DFT results

Calculations on Cs2Li4WO6 (P-3m1) with HSE06 yield a computed Eg (direct) of 4.611 eV.
With HSE06, we obtain for Ag₂VPO₆ (C2/m, monoclinic) (+1% isotropic strain within the (100) plane) a computed Eg (direct) of 3.461 eV, an energy relative to the unstrained structure of 1.198 meV atom⁻¹ and an avg. in-plane stress (+ = tension) of 1.822 GPa.
Calculations on RbCuWO4 (I-4) (-1.5% biaxial strain in the (001) plane) with DD-r2SCANH yield a computed Eg (direct) of 4.655 eV.
With HSE06, we obtain for TeS₃O₈ (C2, monoclinic) a computed Eg (direct) of 3.749 eV and a harmonic mean of the directional hole effective masses of 3.688 m_0.
When unstrained MgGa2Se4 (defect chalcopyrite-like, tetragonal, I-4) is measured, the band gap is 2.96 eV (powder, 300 K, UV-Vis-NIR diffuse reflectance). Calculations on magnesium gallium selenide (P4̄2m, tetragonal) (same cell size and shape as MgIn₂Se₄) with HSE06 yield a computed Eg (direct) of 1.723 eV and a harmonic mean of the directional hole effective masses of 0.635 m_0.
Calculations on the cadmium zinc tin selenide CdZnSnSe₄ (I4̄, tetragonal) with PBE0 yield a computed Eg (direct) of 2.455 eV.
With mBJ, we obtain for Ba2STe (P4/nmm) a computed Eg (direct) of 2.379 eV.
With GLLB-SC, we obtain for SnCl₂F (I4/mmm, tetragonal) a computed Eg (direct) of 3.284 eV.
Calculations on K₄Na₂SbBi (P6̄m2, hexagonal) with evGW0@r2SCAN yield a computed Eg (direct) of 0.902 eV.
Calculations on BaHfAsPO₈ (Cm, monoclinic) (+2.4% isotropic strain within the (100) plane) with B3LYP yield a computed Eg (direct) of 6.604 eV.
With GW (G₀W₀@HSE06), we obtain for the tungsten molybdenum selenide W₂MoSe₆ (P6̄m2, hexagonal) a computed Eg (direct) of 2.079 eV.
With HSE06+D3(BJ), we obtain for C4H6I2N2Zn (Cmcm) (at 0.5 GPa) a computed Eg (direct) of 5.000 eV.
With B3LYP, we obtain for CH7N7O4 (Pc) (+1.5% biaxial strain in the (001) plane, other dimensions held) a computed Eg (direct) of 4.330 eV.
Calculations on C8H12 (C2/c) (at 2 GPa) with HSE06+D3(BJ) yield a computed Eg (direct) of 7.316 eV and a harmonic mean of the directional hole effective masses of 4.332 m_0.
With GLLB-SC, we obtain for Sr₄Li₃AgTe₄F₄ (I4̄2m, tetragonal) (-1% uniaxial deformation along [110]) a computed Eg (direct) of 3.996 eV.
In experiments on unstrained YNbO4 (C2/c), the band gap is 4.1 eV (powder, absorption edge and luminescence excitation). With HSE06, we obtain for monoclinic yttrium niobate (-2.25% isotropic strain within the (010) plane) a computed Eg (direct) of 5.481 eV, an energy relative to the unstrained structure of 14.97 meV atom⁻¹ and an avg. in-plane stress (+ = tension) of -8.673 GPa.